Computed values

Compound, Symmetry, Case, Functional, Remark, Result, observed
trigonal FeCoPt, P3m1, -, MACE-MPA-0 (machine-learned potential), -, lowest optical-branch frequency at the BZ center (negative for an imaginary mode) 83.21 cm⁻¹, -
PdS2, Pbca, -2.4% biaxial strain in the (001) plane, PBE+D3(BJ), -, longest Pd–X distance (X = first-shell neighbor) 2.321 angstrom; out-of-plane strain normal to (001) 4.994 %, -
anti-K2NiF4-type Ca₄P₂O, -, -, DFT (PBEsol), -, cell parameter a 4.458 angstrom; cell parameter along the c axis 14.92 angstrom; calculated density 2.669 g/cm³; average nearest-neighbor distance 2.507 angstrom; minimum first-shell distance around Ca 2.229 angstrom; longest Ca–X distance (X = first-shell neighbor) 2.845 angstrom, a = 4.497 Å
orthorhombic CdIn₂Se₂Te₂, Fmm2, -, DFT (PBE), -, ΔE vs. C2 order 8.123 meV/atom, -
monoclinic Zr₂PtNiSi₄, Pm, ε_biax = +2% in the (001) plane, DFT (PBE), -, cell volume per atom 15.6 Å³ per atom, -
trigonal ordered Hg₀.₅Zn₀.₅O, P3m1, -, SCAN, doubtful: it includes the strain energy of another functional's geometry, heat of formation -0.87 eV atom⁻¹, -
Si3C, P-4m2, "+3.6% biaxial strain in the (001) plane, other dimensions held", WC, -, computed band gap E_g 0.00 eV, -
B20 MnSi, P213, +1% biaxial strain in the (111) plane, DFT-LDA, -, magnetization M 0.51 μB per atom, unstrained MnSi (P213): saturation moment per atom = 0.2 μB (magnetization measurement)
BAs, -, sheet, r2SCAN+rVV10, -, computed band gap E_g 0.98 eV, -
GeSe, -, "2D sheet, biaxial in-plane strain ε = +0.5%", HSE06 hybrid DFT, -, computed band gap E_g 3.01 eV, -
cubic AuLiGa, F4̄3m, -, MACE-MPA-0 (machine-learned potential), -, shear modulus (VRH average) 4.78 GPa; modulus of elasticity (Hill average) 13.87 GPa; elastic stiffness constant C11 56.97 GPa; elastic stiffness constant C12 42.05 GPa; elastic stiffness constant C44 3.52 GPa; Poisson's ratio from the Hill-averaged bulk and shear moduli 0.451, -
orthorhombic Na₅LiS₆, Amm2, external pressure of 1 GPa, HSE06@PBE, -, "computed direct gap E_g,dir 2.714 eV", -